Calculated properties

crystal & space group & system & theory & calculated band-gap energy [eV] & experiment \\
\hline
hawleyite (cadmium sulfide) & - & - & hybrid DFT (HSE06) & 2.21 & band gap = 2.42 eV (sphalerite, 298 K) \\
(11-20) LaAgF4 surface & R-3m & thickness t = 8.3 Å & HSE06@PBE & 4.59 & - \\
(100) Ga3PAs2 surface & I-4m2 & thickness t = 5.9 Å & HSE06@PBE & 0.79 & - \\
TaMoSe4 & - & nanosheet & DFT-PBE & 0.00 & - \\
Cu3Al2 & C2/m & (100) surface, 10.6 Å film & DFT-PBE & 0.00 & bulk Cu3Al2 (δ): band gap = 0 eV (metallic, no gap) \\
(010) PtNiGe2 surface & Pmn2_1 & thickness t = 5.6 Å & DFT (r2SCAN) & 0.00 & - \\
ordered In0.5Ga0.5P & Pmn2_1 & - & DFT (LDA) & 0.60 & In0.5Ga0.5P (alloy, F-43m): band gap = 1.9 eV (295 K) \\
In2GaPAs2 & P3m1 & (11-20) surface, 4.2 Å film & DFT-PBE & 1.63 & - \\
W3Mo2 & C2/m & (100) surface, 7.0 Å film & DFT-PBEsol & 0.00 & - \\
CuPt-ordered GaAlAs2 & R3m & (11-20) surface, 6.0 Å film & GLLB-SC & 0.87 & - \\
(110) cubic potassium hexafluorosilicate surface & - & thickness t = 8.6 Å & HSE06@PBE & 8.88 & bulk K2SiF6 (Fm-3m): optical gap = 9.6 eV (powder, 7.3 K, exciton peak in synchrotron VUV luminescence excitation spectrum) \\
Al5InN6 & C2/m & - & PW91 & 3.39 & - \\
TiNbO4 & I-4m2 & (100) surface, 7.8 Å film & WC & 0.00 & - \\
beta-Si3N4 & P63/m & (0001) surface, 4.4 Å film & DFT (LDA) & 1.24 & bulk Si3N4 (amorphous): band gap = 5.0 eV (298 K) \\
cubic diamond (carbon) & - & (111) surface plane, hydrogen-terminated film, 4.1 Å thick & hybrid DFT (HSE06) & 3.85 & bulk C (diamond, Fd-3m): band gap = 5.3 eV (298 K) \\
ZnSiCS & R3m & nanosheet, 2L & DFT (LDA) & 0.00 & - \\
LiAg & - & thin (110)-oriented layer, about 11 Å thick, with yttrium in place of the outermost lithium & DFT-PBEsol & 0.00 & - \\
sodium bismuth sulfide (NaBiS2) & R-3m & (11-20) surface plane, thickness t = 8.1 Å & hybrid DFT (HSE06) & 2.54 & NaBiS2 (alloy, Fm-3m): band gap = 1.4 eV (nanostructure, optical absorption) \\
WHfTi2O8 & P2 & - & revPBE & 0.00 & - \\
MoPt & - & thin (001)-oriented layer, ~10 Å thick ({10-10} of the parent hexagonal lattice), outermost Pt replaced by Ag & vdW-DF-cx & 0.00 & - \\
BiSbTe3 & R3m & nanosheet, layer number N = 1 & hybrid DFT (HSE06) & 1.22 & - \\
BaSr2Ca15 & C2/m & - & DFT (r2SCAN) & 0.00 & - \\
(11-20) AgAuSSe surface & R3m & thickness t = 6.0 Å & DFT (LDA) & 0.00 & - \\
bridgmanite (magnesium metasilicate) & - & (001) surface plane, thickness t = 4.8 Å & DFT-PBEsol & 3.56 & bulk MgSiO3 (enstatite, Pbca): band gap = 8.8 eV (300 K, normal-incidence specular reflectance) \\
BiTeI & P3m1 & sheet, 1 layer & PBE+D4 & 1.63 & bulk BiTeI (trigonal polar layered, P3m1): band gap = 0.36 eV (optical spectroscopy) \\
AlBN2 & R3m & - & HSE06@PBE & 4.54 & - \\
Cs2Pd3S4 & Fmmm & - & PBE0@PBE & 3.12 & - \\
gallium phosphide (GaP) & - & (110) surface plane, thickness t = 13.5 Å & PBE0@PBE & 2.24 & bulk GaP (F-43m): band gap = 2.26 eV (approximate) \\
alpha-GeSe & Pnma & sheet, 3 layers & SCAN & 1.04 & GeSe (Pnma): band gap = 1.26 eV (nanostructure, 4 layers, diffuse reflectance) \\
TiSn2S4Se2 & C2/m & - & DFT (LDA) & 0.00 & - \\
boron arsenide (BAs) & Fmm2 & nanosheet, layer number N = 1 & DFT (r2SCAN) & 1.01 & bulk BAs (zincblende, F-43m): band gap = 1.82 eV \\
(110) ZrTiGe2Si2 surface & F222 & thickness t = 4.3 Å & r2SCAN+rVV10 & 0.00 & - \\